Computed values

B3LYP predicts that Ba₃NiTa₂O₉ (barium nickel tantalate) (P3̄m1, trigonal) has a volume of 14.0 Å³ per atom. As measured, Ba3NiTa2O9 (P-3m1) has a volume of 13.53 Å³/atom (diffraction).